Simulation summary

In experiments on MgV2O6 (C2/m) at ambient pressure, the volume is 11.28 Å³/atom (diffraction). PBEsol predicts that MgV2O6 [C2/m, #12] (at a pressure of 2 GPa) has a V/N of 10.7 Å³/atom.

SevenNet-0 (machine-learned potential) predicts that TiNb5N6 [Cmmm, #65] has a V/N of 11.0 Å³/atom.

When TaCo2 (Fd-3m) at ambient pressure is measured, the volume is 12.59 Å³/atom (diffraction). EAM (force field) gives TaCo2 [I4/mmm, #139] (at a pressure of 9 GPa) a V/N of 12.2 Å³/atom.

In the lab, unstrained ZrN (Fm-3m) shows a volume of 11.99 Å³/atom (diffraction). PET-MAD-S 1.6 (machine-learned potential) gives rock-salt ZrN [Fm-3m, #225] (+2% (001) biaxial strain) a V/N of 12.6 Å³/atom.

Experiment gives unstrained BaTiO3 (Pm-3m) a volume of 12.87 Å³/atom (diffraction). optB88-vdW gives cubic BaTiO3 (+0.75% (001) biaxial strain) a V/N of 13.2 Å³/atom.

PBE predicts that Mn3SnAs [R-3m, #166] (remark: not the ground state) has a V/N of 18.6 Å³/atom.

As measured, KAu4In6 (P-6m2) has a volume of 22.70 Å³/atom (293 K, diffraction). LAK gives KAu4In6 [P-6m2, #187] a V/N of 25.4 Å³/atom.

PET-OMat-S (machine-learned potential) predicts that Ti2TaPd3Ge3 [Amm2, #38] (+3% (100) biaxial strain) has a V/N of 16.1 Å³/atom.

PBE predicts that LaYTa2O8 [P2, #3] (+2.4% (001) biaxial strain) has a V/N of 13.8 Å³/atom.

PBEsol predicts that Ga3NO3 [P6_3/m, #176] (-0.5% (0001) biaxial strain) has a V/N of 13.0 Å³/atom.

r2SCAN gives WMo2N3 [P-6m2, #187] (-2% (11-20) biaxial strain) a V/N of 9.8 Å³/atom.

rev-vdW-DF2 gives Cd2ZnF6 [Immm, #71] (at a pressure of 3 GPa) a V/N of 12.2 Å³/atom.

PBEsol predicts that TiCoSi [P-62m, #189] (+1% (0001) biaxial strain) has a V/N of 12.7 Å³/atom.

PET-OMat-S (machine-learned potential) predicts that ScAlSb2 [P3m1, #156] has a V/N of 33.1 Å³/atom.

MACE-MPA-0 (machine-learned potential) predicts that ZrTiNb2N4 [C2/m, #12] (uniaxially strained by -1% along [100]) has a V/N of 11.0 Å³/atom.

LDA gives AgInAsCl [P3m1, #156] (+2% (0001) biaxial strain) a V/N of 27.1 Å³/atom.

PBEsol predicts that ordered Cd0.75Zn0.25Se [P-43m, #215] has a V/N of 26.6 Å³/atom.

MACE-MPA-0 (machine-learned potential) gives Ce2SrPbO6 [R3, #146] (-2% (11-20) biaxial strain) a V/N of 16.4 Å³/atom.

optB88-vdW gives ZrSSe [P3m1, #156] a V/N of 24.4 Å³/atom.

PET-OMat-S (machine-learned potential) gives FeSi-type RuSi (at a pressure of 1.5 GPa) a V/N of 13.2 Å³/atom.

Experiment gives HfO2 (P21/c) a volume of 11.53 Å³/atom (diffraction). PBEsol predicts that tetragonal HfO2 has a V/N of 10.7 Å³/atom.

PBE predicts that Sr2MgBiO6 [Fm-3m, #225] has a V/N of 14.1 Å³/atom.

PBEsol gives ordered PbS0.5Se0.5 [R-3m, #166] (at a pressure of 3 GPa) a V/N of 25.8 Å³/atom.

Experiment gives GdB6 (Pm-3m) a volume of 9.93 Å³/atom (diffraction). PBEsol predicts that GdB6 [Pm-3m, #221] has a V/N of 9.8 Å³/atom.